DFT results

| formula | symmetry | case | theory | remark | result | experiment |
|---|---|---|---|---|---|---|
| SnPt2Si | Pmn21, No. 31 | +1% biaxial strain in the (001) plane | GGA-PBEsol | - | density of states within about 0.2 eV of the Fermi level 0.293 states/eV per atom; mean in-plane stress, positive in tension 2.076 GPa | - |
| r-boron nitride | R3m, No. 160 | - | GFN1-xTB (tight binding) | - | shear modulus (Hill average) 78.82 GPa; Young's modulus (Hill average) 195.6 GPa; elastic constant C11 838.5 GPa; elastic constant C12 238.8 GPa; elastic constant C13 1.17 GPa | BN (cubic (c-BN), F-43m): shear modulus = 405 GPa; BN (α, P63/mmc): Young's modulus = 33.73 GPa (ceramic, 298 K, hot-pressed, perpendicular to pressing direction) |
| FeW | Cmmm, No. 65 | - | TPSS | - | density of states within about 0.4 eV of the Fermi level 0.754 states/eV per atom; largest spin moment on one atom 1.960 μB | - |
| Ge2SSe | Pmn21 | +2.4% biaxial strain in the (010) plane | rev-vdW-DF2 | doubtful | hole mass (harmonic mean over directions) 1.333 m_e | - |
| Ta2HfC3 | P-3m1, No. 164 | - | r²SCAN | - | lattice constant a 3.196 Å; lattice constant c 7.818 Å; density 13.84 g/cm³; mean distance to the nearest neighbour 2.250 Å | - |
| 3R-WS2 | R3m | +3.6% shear strain between [1-100] and [0001] | PBE+D3(BJ) | - | calculated band gap 0.89 eV | unstrained WS2 (3R, R3m): optical gap = 2.07 eV |
| Cd2SeTe | P3m1, No. 156 | - | GGA-PBEsol | doubtful: the gap is so narrow that the bands may be crossed or inverted | calculated smallest direct gap 0.053 eV | - |
| SnPb2SiGe4 | Amm2 | - | GGA-PBEsol | doubtful: the average over energy may be far from the value at the Fermi level itself, and can even change the other way | density of states within about 0.2 eV of the Fermi level 0.103 states/eV per atom | - |
| Zn4GeSiO8 | I-4, No. 82 | - | optB88-vdW | - | calculated smallest direct gap 2.556 eV | - |
| NbTaK2O6 | Pmm2, No. 25 | - | LDA | - | calculated smallest direct gap 1.989 eV | - |
| IrCS4 | P21/c, No. 14 | - | PET-MAD-S 1.6 (machine-learned potential) | - | volume 18.1 Å³/atom | - |
| bismuth telluride | - | nanosheet, +3% uniaxial strain along a shortest lattice vector, other dimensions held | HSE06@PBE | - | ionization energy 5.67 eV | - |
| TiAl | P-6m2 | - | PW91 | - | density of states within about 0.2 eV of the Fermi level 1.219 states/eV per atom; mean Fermi velocity 2.965 10⁵ m/s | - |
| Nb2AlNi | Pmm2 | at 8 GPa | GGA-PBE | - | calculated band gap 0.00 eV | - |
| MnHf3Y4O14 | R-3m, No. 166 | - | r²SCAN | - | net magnetic moment 0.14 μB/atom | - |
| wurtzite indium phosphide | - | - | HSE | - | calculated band gap 1.11 eV | InP (P63mc): band gap = 1.42 eV (nanostructure, 300 K, photoluminescence) |